Calculated properties

ThOSe (P4/nmm) was studied in LDA, where its volume equals 18.2 Å³ per atom. Measurements on it find a volume of 19.10 Å³/atom (diffraction). gamma-Ag2WO4 (Fd-3m, No. 227) was studied in revPBE+D3 (remark: D3 may have made this false), where its volume equals 14.9 Å³ per atom. Within vdW-DF-cx, cubic Laves phase GdIr2 is found to have a volume of 17.8 Å³ per atom. In the lab, it shows a volume of 17.93 Å³/atom (diffraction). Mn2Mo3O8 (P63mc) was studied in r²SCAN, where its volume equals 11.4 Å³ per atom. Measurements on it find a volume of 11.48 Å³/atom (293 K, diffraction). hexagonal close-packed Zn was studied in LDA, where its volume equals 13.5 Å³ per atom. In experiments on it, the volume is 15.21 Å³/atom (diffraction). Within LDA, In4Se3 (Pnnm, No. 58) is found to have a volume of 26.0 Å³ per atom. Ba (Im-3m, No. 229) was studied in vdW-DF-cx, where its volume equals 57.8 Å³ per atom. When it is measured, the volume is 63.44 Å³/atom (300 K, diffraction). CeRu2Si2 (I4/mmm, No. 139) was studied in revPBE, where its volume equals 17.3 Å³ per atom. Measurements on it find a volume of 17.15 Å³/atom (diffraction). Within r²SCAN, Cs2ZnSn3Se8 (P2_12_12_1, No. 19) is found to have a volume of 34.4 Å³ per atom. In experiments on it, the volume is 32.44 Å³/atom (293 K, diffraction). Within rVV10, 3C-GaP is found to have a volume of 21.1 Å³ per atom. Experimentally, it has a volume of 20.24 Å³/atom (diffraction). Within PET-MAD (a learned potential that was trained on r2SCAN), at its own relaxed structure and not DFT's, full-Heusler Ru2HfSn is found to have a volume of 16.3 Å³ per atom. Within HSE06+D3, Sr4V2O4(Se2O5)(SeO3)4 (Fdd2, No. 43) is found to have a volume of 14.4 Å³ per atom. Experimentally, Sr4V2O4(Se2O5)(SeO3)4 (Fdd2) has a volume of 14.90 Å³/atom (296 K, diffraction). ilmenite-type CoTiO3 was studied in PBE+D3 (remark: D3 may have made this false), where its volume equals 10.2 Å³ per atom. Experimentally, it has a volume of 10.27 Å³/atom (diffraction). alpha-Sm (R-3m, No. 166) was studied in RPBE, where its volume equals 35.5 Å³ per atom. Measurements on Sm (R-3m) find a volume of 33.12 Å³/atom (diffraction). layered perovskite Sr2Nb2O7 (Cmc2_1, No. 36) was studied in r²SCAN, where its volume equals 13.9 Å³ per atom. In the lab, it shows a volume of 13.58 Å³/atom (diffraction). Within PET-OMat (a learned potential that was trained on PBE), at its own relaxed structure and not DFT's, rock-salt MgS (Fm-3m) is found to have a volume of 17.8 Å³ per atom. In the lab, it shows a volume of 17.61 Å³/atom (diffraction). Within B3LYP, YbB6 (Pm-3m, No. 221) is found to have a volume of 10.2 Å³ per atom. Within r2SCAN+rVV10, α-Ge is found to have a volume of 22.6 Å³ per atom. When Ge (Fd-3m) is measured, the volume is 22.63 Å³/atom (298 K, diffraction). Within r2SCAN+D3, L12 Cu3Au (Pm-3m) is found to have a volume of 12.7 Å³ per atom. Measurements on it find a volume of 13.08 Å³/atom (diffraction). monoclinic TaNi3 was studied in optB86b-vdW, where its volume equals 12.1 Å³ per atom. In experiments on TaNi3 (Pmmn), the volume is 12.34 Å³/atom (diffraction). Within B3LYP, SrCd2Sb2 (P-3m1, No. 164) is found to have a volume of 32.4 Å³ per atom. Experiment gives it a volume of 30.04 Å³/atom (diffraction). Within PBE, perovskite BaZrS3 is found to have a volume of 25.3 Å³ per atom. Within BEEF-vdW, gamma-TiAl (P4/mmm) is found to have a volume of 16.2 Å³ per atom. Within r²SCAN, Li3NiCoMnO6 (C2, No. 5) is found to have a volume of 8.3 Å³ per atom.